BiTi6S13Cl (space group R3) was studied in HSE06+D3, where its V/N equals 21 Å3/atom. Within r2SCAN, ReTeS (space group F-43m) is found to have a V/N of 22 Å3/atom. In the lab, it shows a volume of 21.11 Å³/atom (296 K, diffraction). Within r2SCAN, Li2In (space group Cmcm) is found to have a V/N of 19 Å3/atom. Within r2SCAN, Hf3NiPt2 (space group Cmcm) is found to have a V/N of 18 Å3/atom.